Computed values

With optB86b-vdW, we obtain for O3SbTl [P-31c] a cell volume per atom of 18 Å3/atom. Experiment gives O3SbTl (P6322) a volume of 17.40 Å³/atom (diffraction).
With anisotropic Eliashberg theory in PBEsol, we obtain for Ac3Th [P4/mmm] a superconducting critical temperature Tc (anisotropic Migdal–Eliashberg) of 6.8 K.
With DFT (PBEsol), we obtain for C2NbTi [P63/mmc] a formation energy per atom of -0.7 eV per atom.
Calculations on N4SrZr3 [R-3m] with PBEsol, at 300 K with vibrations yield a vibrationally corrected PBEsol equilibrium volume at 300 K of 13.04 Å3/atom.
With DFT (r2SCAN), we obtain for HoIn8Na [Amm2] a cell volume per atom of 25 Å3/atom.
Calculations on InK2P2Rb [Ibam] with r2SCAN+rVV10 yield a crystallographic density Dx of 2.91 g/cm3, an energy relative to competing phases of 26 meV/atom and a cohesive energy of the solid of 2.58 eV per atom.
Calculations on BiLiSe2 [P4/mmm] with r2SCAN+rVV10 yield a cell volume per atom of 24 Å3/atom.
Calculations on Fe2P-type palladium silicide with DFT (PBEsol) yield an intrinsic resistivity at 300 K of 20 μΩ·cm. Experiment gives Pd2Si (P-62m) a resistivity of 30 μΩ cm (single crystal, high-purity bulk).